| Crystal | Space group | Case | Functional | Remark | Result | experimental value |
|---|---|---|---|---|---|---|
| selenium | P3₁21 | neutral selenium self-interstitial, under -0.8% of biaxial strain in the (0001) plane, 27-atom cell, from the pure elements | SevenNet-l3i5+D3(BJ) (machine-learned potential) | - | ΔEf 1.2 eV | - |
| cesium silver bismuth bromide | Fm3̄m | cadmium substituting for silver, 1 in 4 | LDA | doubtful | total magnetic moment per cell 0.210 Bohr magnetons; largest atomic spin magnetic moment 0.034 Bohr magnetons | - |
| TaV2Nb3C6 | C2/m | - | PET-OMAD-S (machine-learned potential) | - | bulk elastic modulus 278 GPa | - |
| Na2PtH4 | I4/mmm | - | r²SCAN | - | average volume per atom 13 Å³/atom | volume 13.49 Å³/atom (diffraction) |
| SnPbO₂ | P4/nmm | nanosheet, 1 layer | r²SCAN+D3(BJ) | - | theoretical direct gap Eg,dir 2.937 eV | - |
| NbTi₄N₅ (001) | Immm | 15.2 Å film | GGA-PBE | - | DOS within ~0.2 eV of EF 0.446 states/eV per atom | - |
| CsAgBr2 | P21/m | Te substituting for Br (4-fold site), 1 in 16 | GGA-PBEsol | - | total magnetic moment per cell 1 Bohr magnetons; largest atomic spin magnetic moment 0.195 Bohr magnetons | - |
| chalcopyrite copper aluminum diselenide (110) | I4̄2d | 3.9 Å film | GLLB-SC | - | theoretical direct gap Eg,dir 4.480 eV | bulk CuAlSe2 (I-42d): band gap 2.7 eV |
| InGaSeTe | R3m | sheet, 3 layers | HSE06 | doubtful | electron affinity (EA) 4.3 eV | - |
| P | - | Sb substituting for P in a sheet, 5.56% Sb | r²SCAN | doubtful | ionization potential (IP) 6.3 eV | - |
| AlIn₃O₆ | R3 | neutral missing oxygen atom (site 1 of 2), 40-atom cell, from the pure elements | MACE-MPA-0 (machine-learned potential) | - | ΔEf 4.2 eV | - |
| ferruccite (sodium tetrafluoroborate) | - | (001) facet, 13.8 Å film | HSE06@PBE | - | ionization potential (IP) 11.1 eV | - |
| Zr₂Al₄C₅ | R3̄m | - | GGA-PBEsol | - | theoretical band gap 0.0 eV | - |
| ReIrLi₂O₆ | R3̄ | - | MACE-MPA-0 (machine-learned potential) | - | elastic stiffness coefficient c44 100.1 GPa | - |
| baddeleyite titanium dioxide (010) | - | 7.3 Å film | GGA-PBEsol | - | electron affinity (EA) 3.8 eV | TiO2 (rutile, P42/mnm): electron affinity 4 eV |
| antimony phosphate | P2₁/m | nanosheet, 1 layer | r²SCAN+D3(BJ) | - | theoretical direct gap Eg,dir 5.148 eV | - |